Computed values

With DFT-PBEsol, we obtain for orthorhombic Nb3W3Mo2 in Cmm2 an atomic volume of 16.2 Å³/atom. With PET-OMat-S (machine-learned potential), we obtain for monoclinic Ti5NbC2 in Pm an atomic volume of 14.7 Å³/atom. Calculations on monoclinic Pb5SiC4 in Cm with PET-MAD-S 1.6 (machine-learned potential) yield an atomic volume of 24.2 Å³/atom. Calculations on hexagonal Zr3Zn4Si2 in P-62m with DFT-r2SCAN yield an atomic volume of 16.4 Å³/atom. Calculations on tetragonal La2Pd4Ga3Si in P-4m2 with r²SCAN+SOC yield an atomic volume of 19.3 Å³/atom. With DFT-PBEsol, we obtain for monoclinic Fe2Ru2Pt4Ni5 in Cm an atomic volume of 12.6 Å³/atom. With DFT-PBEsol, we obtain for rhombohedral InH3 in R-3c (at 10 gigapascals) an atomic volume of 8.7 Å³/atom. Calculations on monoclinic Rb3NbSe3Te in Cm (ordered Cm structure with 53% unlike-atom pairs) with DFT-r2SCAN yield an atomic volume of 37.9 Å³/atom. With DFT (LDA), we obtain for FeTiAs in P-62m an atomic volume of 13.5 Å³/atom. With SevenNet-l3i5 (machine-learned potential), we obtain for monoclinic CoGe an atomic volume of 13.4 Å³/atom. With DFT-r2SCAN, we obtain for orthorhombic In2GeS in Fdd2 an atomic volume of 27.8 Å³/atom. Calculations on trigonal NaBa3Ta2O9 in P-3m1 with MACE-MPA-0 (machine-learned potential) yield an atomic volume of 15.1 Å³/atom. Calculations on tetragonal RhPd4Zn5 in P4/mmm (+2% uniaxial deformation along [001]) with MACE-MPA-0 (machine-learned potential) yield an atomic volume of 14.3 Å³/atom. With DFT-r2SCAN, we obtain for orthorhombic Cr3C2 in Cmcm ((001) biaxial strain, ε = +2%) an atomic volume of 9.0 Å³/atom. Measurements on unstrained Cr3C2 (Pnma) find a volume of 9.02 Å³/atom (diffraction). Calculations on orthorhombic Cd3HgS3Se in Amm2 with PET-OMat-S (machine-learned potential) yield an atomic volume of 27.3 Å³/atom. Calculations on cubic MnFe11Ir4 in Pm-3m with DFT-r2SCAN yield an atomic volume of 12.9 Å³/atom. Calculations on orthorhombic WCo5 in Cmmm with DFT-PBEsol yield an atomic volume of 10.9 Å³/atom. Calculations on tetragonal TiPtGe in P4/nmm ((001) biaxial strain, ε = +2.25%) with DFT-r2SCAN yield an atomic volume of 18.9 Å³/atom. Calculations on SrNiYTaO6 in F-43m with SCAN+rVV10 yield an atomic volume of 12.0 Å³/atom. With DFT-r2SCAN, we obtain for tetragonal BaAl4 in I4/mmm ((001) biaxial strain, ε = -0.75%) an atomic volume of 23.3 Å³/atom. With DFT-PBEsol, we obtain for orthorhombic Mn2Fe2Pt3 in Imm2 (remark: doubtful) an atomic volume of 12.9 Å³/atom. With DFT-PBEsol, we obtain for rhombohedral Co2CrGaO6 in R3 ((0001) biaxial strain, ε = +0.8%) an atomic volume of 9.0 Å³/atom. Calculations on ScSe in P63/mmc with rev-vdW-DF2 yield an atomic volume of 20.4 Å³/atom. Experimentally, ScSe (Fm-3m) has a volume of 20.09 Å³/atom (diffraction). With DFT-r2SCAN, we obtain for orthorhombic Ta11Cr in Cmmm an atomic volume of 17.6 Å³/atom.